According to GGA-PBE, PtNiSi₂ [#31] (at a pressure of 3 GPa) has a D(E) averaged from about 0.2 eV below to about 0.2 eV above E_F of 0.291 states/eV per atom.

At the r²SCAN level, Mg [Fm-3m] shows a D(E) averaged from about 0.2 eV below to about 0.2 eV above E_F of 0.426 states/eV per atom and a total energy with respect to the R3̄m structure of 16.55 meV atom⁻¹.

According to r²SCAN, HfGeSi [#43] has a D(E) averaged from about 0.2 eV below to about 0.2 eV above E_F of 0.284 states/eV per atom.

At the GGA-PBE level, TiRuO₄ [#65] (under biaxial strain of -1.5% in the (100) plane) shows a D(E) averaged from about 0.2 eV below to about 0.2 eV above E_F of 0.525 states/eV per atom, a spin polarisation in the vicinity of the Fermi level of -35.03 %, a maximum site-projected spin moment of 0.702 μ_B, a strain-induced change in total energy of 8.971 meV atom⁻¹ and an average in-plane normal stress (+ tensile, − compressive) of -9.191 GPa.

At the GGA-PBEsol level, Pd₅NiGe₃ [#38] shows a D(E) averaged from about 0.2 eV below to about 0.2 eV above E_F of 0.237 states/eV per atom.

At the GGA-PBEsol level, InBP2 [R3m] (-1.2% biaxial strain in the (0001) plane) shows a D(E) averaged from about 0.2 eV below to about 0.2 eV above E_F of 0.152 states/eV per atom, an average v_F of 4.059 10⁵ m/s, a strain-induced change in total energy of 2.331 meV atom⁻¹ and an average in-plane normal stress (+ tensile, − compressive) of -1.528 GPa.

At the LDA level, Sn₃Bi₂ [#224] (at a pressure of 1 GPa) (remark: doubtful: the k-mesh, or the interpolation on it, may be too coarse) shows a D(E) averaged from about 0.2 eV below to about 0.2 eV above E_F of 0.311 states/eV per atom.

At the RPBE level, HfNbCN [R3m] (-1.5% uniaxial strain along [0001], other dimensions held) shows a D(E) averaged from about 0.2 eV below to about 0.2 eV above E_F of 0.341 states/eV per atom, an average v_F of 6.513 10⁵ m/s, a strain-induced change in total energy of 3.923 meV atom⁻¹ and a σ_uniaxial (tensile > 0) of -7.105 GPa.

According to GGA-PBEsol, Ba₂FeNbO₆ [#38] (under biaxial strain of +1.6% in the (001) plane) has a D(E) averaged from about 0.2 eV below to about 0.2 eV above E_F of 0.214 states/eV per atom, a spin polarisation in the vicinity of the Fermi level of -62.45 % and a maximum site-projected spin moment of 3.411 μ_B.

According to WC, CaZn₅ [#191] has a D(E) averaged from about 0.2 eV below to about 0.2 eV above E_F of 0.318 states/eV per atom.

At the GGA-PBE level, Co₂Ag₂Al₃ [#8] (uniaxial strain ε = -1% along [001]) shows a D(E) averaged from about 0.2 eV below to about 0.2 eV above E_F of 0.501 states/eV per atom, a strain-induced change in total energy of 0.574 meV atom⁻¹ and a σ_uniaxial (tensile > 0) of -1.177 GPa.

According to WC, TiTaNbSi6 [P2] has a D(E) averaged from about 0.2 eV below to about 0.2 eV above E_F of 0.257 states/eV per atom.

At the r²SCAN level, rock salt GdN (at a pressure of 8 GPa) shows a D(E) averaged from about 0.2 eV below to about 0.2 eV above E_F of 0.034 states/eV per atom, a spin polarisation in the vicinity of the Fermi level of 99.47 % and a maximum site-projected spin moment of 6.791 μ_B. In the lab, GdN (Fm-3m) shows an ordered moment of 7 μB (film, 79.4 nm, for Gd, SQUID saturation magnetisation).

At the GGA-PBE level, LiMg₂Zn [#225] (fixed LiMg₂Hg cell) shows a D(E) averaged from about 0.2 eV below to about 0.2 eV above E_F of 0.270 states/eV per atom, an average v_F of 10.84 10⁵ m/s, a Hill shear modulus of 24.30 GPa, a modulus of elasticity (Hill average) of 57.01 GPa, a c11 of 45.33 GPa and a c12 of 20.89 GPa.

At the AM05 level, ordered Mg₀.₅Zn₀.₅ [#221] (at a pressure of 2.5 GPa) shows a D(E) averaged from about 0.2 eV below to about 0.2 eV above E_F of 0.308 states/eV per atom and an average v_F of 12.78 10⁵ m/s.

At the GGA-PBEsol level, AgAl [#164] shows a D(E) averaged from about 0.2 eV below to about 0.2 eV above E_F of 0.306 states/eV per atom, an isotropically averaged Drude plasma energy of 6.720 eV, a ħω_p,ab of 6.933 eV, an unscreened plasma frequency along c of 6.270 eV, a direction-averaged resistivity scaling figure of merit (ρ_0λ) of 11.21 10⁻¹⁶ Ω m² and a resistivity–mean free path product in the basal plane of 10.40 10⁻¹⁶ Ω m².

According to SCAN, Zr5Al2C3 [R-3m] (-2.4% uniaxial strain along [0001]) has a D(E) averaged from about 0.2 eV below to about 0.2 eV above E_F of 0.254 states/eV per atom, a strain-induced change in total energy of 7.105 meV atom⁻¹ and a σ_uniaxial (tensile > 0) of -5.743 GPa.

According to r²SCAN, PdBr2 [R-3m] has a D(E) averaged from about 0.2 eV below to about 0.2 eV above E_F of 1.660 states/eV per atom and an average v_F of 2.299 10⁵ m/s.

According to WC, ZrWSe₈ [#89] has a D(E) averaged from about 0.2 eV below to about 0.2 eV above E_F of 0.296 states/eV per atom.

At the rev-vdW-DF2 level, Ge₂SbGaTe₅ [#156] (under biaxial strain of -4.5% in the (0001) plane) (remark: doubtful) shows a D(E) averaged from about 0.2 eV below to about 0.2 eV above E_F of 0.391 states/eV per atom.

According to GGA-PBE, WC [#186] has a D(E) averaged from about 0.2 eV below to about 0.2 eV above E_F of 0.471 states/eV per atom.

According to LAK, Ir₄ZrGa₃ [#229] (fixed Ir₄AlGa₃ cell) has a D(E) averaged from about 0.2 eV below to about 0.2 eV above E_F of 0.581 states/eV per atom.

At the r²SCAN level, Ag₃Sn [#187] (at a pressure of 5 GPa) shows a D(E) averaged from about 0.2 eV below to about 0.2 eV above E_F of 0.250 states/eV per atom and an average v_F of 13.07 10⁵ m/s.

At the MS2 level, TiHfCN [P4/mmm] shows a D(E) averaged from about 0.2 eV below to about 0.2 eV above E_F of 0.287 states/eV per atom and an average v_F of 6.899 10⁵ m/s.

According to GGA-PBEsol, NbW₂ [#164] has a D(E) averaged from about 0.2 eV below to about 0.2 eV above E_F of 0.810 states/eV per atom and an average v_F of 5.699 10⁵ m/s.

According to GGA-PBE, LaNi2Si2 [I4/mmm] has a D(E) averaged from about 0.2 eV below to about 0.2 eV above E_F of 0.773 states/eV per atom.

At the GGA-PBE level, PtNi3GeSi3 [Pm] (+3% uniaxial strain along [100]) shows a D(E) averaged from about 0.2 eV below to about 0.2 eV above E_F of 0.293 states/eV per atom.

According to GGA-PBE, WMoPt2 [Pm] (+4.5% uniaxial strain along [001]) has a D(E) averaged from about 0.2 eV below to about 0.2 eV above E_F of 0.773 states/eV per atom.

At the GGA-PBEsol level, Co2NiPt [I4/mmm] (on the lattice of Co2NiCu) shows a D(E) averaged from about 0.2 eV below to about 0.2 eV above E_F of 1.008 states/eV per atom, an average v_F of 3.312 10⁵ m/s, a spin polarisation in the vicinity of the Fermi level of -56.31 % and a maximum site-projected spin moment of 1.617 μ_B.

At the LDA level, SiPbN₂F₂ [#65] shows a D(E) averaged from about 0.2 eV below to about 0.2 eV above E_F of 0.404 states/eV per atom.

At the WC level, AlB2-type MoB₂ shows a D(E) averaged from about 0.2 eV below to about 0.2 eV above E_F of 0.497 states/eV per atom and an average v_F of 6.393 10⁵ m/s.

At the AM05 level, TaReMo₂P₄ [#25] shows a D(E) averaged from about 0.2 eV below to about 0.2 eV above E_F of 0.376 states/eV per atom.